Simulation summary

With WC, we obtain for orthorhombic VCr3(001) (space group No. 63) (8.1 Å film) a density of electronic states g(E) within roughly 0.2 eV on either side of the Fermi level of 0.974 states/eV per atom.
Calculations on orthorhombic ordered Mg0.5Zn0.5O(100) (space group No. 33) (11.3 Å film) with BEEF-vdW yield a calculated minimum direct band gap of 2.050 eV. In the lab, Mg0.5Zn0.5O (alloy, P63mc) shows a band gap of 4.5 eV (film).